Calculated properties

At the DFT (PBEsol) level, MgZn2O3 [P3m1] (-0.75% biaxial strain in the (10-10) plane) shows an effective mass of electrons of 0.22 m_e.
At the SevenNet-0 (machine-learned potential) level, Mg<sub>3</sub>CuO<sub>4</sub> [Pm-3m] shows a lowest zone-center optical phonon frequency (negative if imaginary) of 170.8 cm^-1.
At the GFN1-xTB (tight binding) level, Ge<sub>3</sub>SiC [R3m] (-3% strain along the [0001] axis, no transverse cell relaxation) shows an E<sub>strained</sub> − E<sub>unstrained</sub> of 10.28 meV atom⁻¹ and a uniaxial normal stress (compression negative) of -5.817 GPa.
At the DFT (r2SCAN) level, barium calcium tungstate [I4/m] ((110)-plane biaxial strain: -3%) (remark: doubtful) shows a harmonic mean of the directional hole effective masses of 2.663 m_e.
At the DFT (PBE) level, CZTSe [Aem2] shows a theoretical E<sub>g</sub> of 0.00 eV. As measured, Cu2ZnSnSe4 (kesterite, I-4) has a band gap of 0.96 eV (direct, at zone centre, optical absorption).
According to PBE0@PBE, Ba<sub>3</sub>ZrSn<sub>2</sub>O<sub>9</sub> [P-3m1] has a theoretical smallest direct gap of 5.622 eV.
At the DFT (PBE) level, ordered Mg<sub>0.25</sub>Cd<sub>0.25</sub>Zn<sub>0.5</sub>O [P3m1] shows a C33 of 184.4 GPa, a C44 of 27.46 GPa, a ν<sub>VRH</sub> of 0.365, a v<sub>L</sub> (polycrystal) of 5.539 km/s, an isotropic aggregate V<sub>S</sub> of 2.555 km/s and a θ<sub>D</sub>^el of 360.6 K.
According to DFT (PBE), Eu<sub>3</sub>GaO [Pm-3m] (-1.5% axial strain in the [111] direction) has a largest atomic spin magnetic moment of 6.592 μB, an E<sub>strained</sub> − E<sub>unstrained</sub> of 1.363 meV atom⁻¹ and a uniaxial normal stress (compression negative) of -1.106 GPa.
At the DFT (PBEsol) level, ordered W<sub>0.5</sub>Mo<sub>0.5</sub>O<sub>3</sub> [Cmm2] (starting from Cmm2 polymorph 1) (remark: doubtful: it includes the strain energy of another functional's geometry) shows a ΔE<sub>f</sub> of -2.08 eV/atom.
At the HSE06@PBE level, a nanosheet of GeSb<sub>2</sub>Se<sub>4</sub> (remark: doubtful) shows an electron affinity (EA) of 4.61 eV.
According to PBE+SOC, In<sub>4</sub>Ga<sub>2</sub>Sb<sub>3</sub>As<sub>3</sub> [Cm] (remark: doubtful: it includes the strain energy of another functional's geometry) has a ΔE<sub>f</sub> of -0.16 eV/atom.
According to DFT (PBE), NaY2ScS4 [C2/m] (+3% uniaxial strain along [010]) has a length of lattice vector a of 12.61 Å, a b of 3.988 Å, a lattice constant c of 6.726 Å, a crystal density of 3.729 g cm⁻³, a ⟨d<sub>NN</sub>⟩ of 2.702 Å and a shortest Na–neighbor distance in the first coordination shell of 2.749 Å.
According to MS2, Hf2SSeTe2 [P3m1] has a mean density of states in a window of roughly ±0.4 eV centred on E<sub>F</sub> of 0.204 states/eV per atom.
According to SevenNet-l3i5 (machine-learned potential), SiC<sub>3</sub>O<sub>8</sub> [C2] has a V/N of 9.1 Å³/atom.
According to DFT (PBEsol), NaAg2BiTe4 [I-42m] (on the lattice of NaAg2SbTe4) has a theoretical E<sub>g</sub> of 0.00 eV.
According to DFT (PBE), a nanosheet of ordered GeS<sub>0.5</sub>Se<sub>0.5</sub> (biaxial strain ε<sub>∥</sub> = +2.4%) has an ionization potential of 4.99 eV.
At the DFT (PBEsol) level, B2 ruthenium aluminide [Pm-3m] ((111)-plane biaxial strain: +0.5%) shows a lowest zone-center optical phonon frequency (negative if imaginary) of 314.5 cm^-1.
According to DFT (PBE), a sheet of YCl3 (remark: without LO-TO splitting) has a highest Γ-point phonon frequency of 299 cm^-1.
According to MACE-MPA-0 (machine-learned potential), Cu<sub>2</sub>SeP [R-3m] has a lowest zone-center optical phonon frequency (negative if imaginary) of 54.57 cm^-1.
At the SevenNet-0 (machine-learned potential) level, Cd<sub>2</sub>Ge<sub>2</sub>N<sub>3</sub>Cl<sub>3</sub> [R3] shows a C44 of 7.32 GPa and a ν<sub>VRH</sub> of 0.353.
According to DFT (PBE), NiRu [R-3m] has a crystal density of 10.61 g cm⁻³, a ⟨d<sub>NN</sub>⟩ of 2.591 Å, a length of lattice vector a of 2.620 Å, a lattice constant c of 12.62 Å and a ⟨d⟩ from the Ru site to its 12 NNs of 2.605 Å.
At the PET-OMat-S (machine-learned potential) level, PdAuZn<sub>2</sub>Ge<sub>2</sub> [R3m] shows a bulk modulus K of 89 GPa.
According to DFT (PBE), ordered Ta<sub>0.5</sub>Nb<sub>0.5</sub>N [P-6m2] (-1% axial strain in the [0001] direction) has a mean transverse normal strain of 0.174 %.
According to MACE-MPA-0 (machine-learned potential), Sn2Si3C5 [Cm] (-2.4% uniaxial strain along [010]) has a V/N of 12.4 Å³/atom.
According to r2SCAN+D3(BJ), rutile (titanium dioxide) has a low-frequency dielectric constant of 317.0. In the lab, it shows a static permittivity of 114 (rutile, pigment).
At the DFT (PBE) level, a nanosheet of ScInSe<sub>2</sub>Te (in the ScAsSe<sub>2</sub>Te lattice) shows a ⟨d<sub>NN</sub>⟩ of 2.751 Å, a z<sub>max</sub> − z<sub>min</sub> of the atomic positions of 6.642 Å and a ⟨d⟩ from the In site to its 6 NNs of 2.890 Å.
According to PET-OMat-S (machine-learned potential), vanadium pentoxide [I4/mmm] (under an applied pressure of 5 GPa) has a V/N of 15.4 Å³/atom. As measured, V2O5 (Pmmn) at ambient pressure has a volume of 12.65 Å³/atom (diffraction).
At the DFT (PBEsol) level, SnReS2Se2 [P3m1] shows a density of states at the Fermi energy of 0.503 states/eV per atom.
According to WC, CuPtMn<sub>2</sub> [F-43m] (remark: not the ground state) has an average Fermi velocity of 2.539 10⁵ m/s and a largest atomic spin magnetic moment of 3.564 μB.
At the DFT (PBEsol) level, TiNiGe2 [Pmn21] (-0.75% uniaxial strain along [100]) shows a first-shell Ti bond distance (max.) of 2.650 Å and a mean transverse normal strain of 0.330 %.
According to DFT (r2SCAN), Na<sub>2</sub>MnOF<sub>4</sub> [Cmc2<sub>1</sub>] has a magnetization M of 0.38 μB/atom.
At the DFT (LDA) level, NiAs-type niobium monosulfide shows a ΔE<sub>f</sub> of -1.26 eV/atom.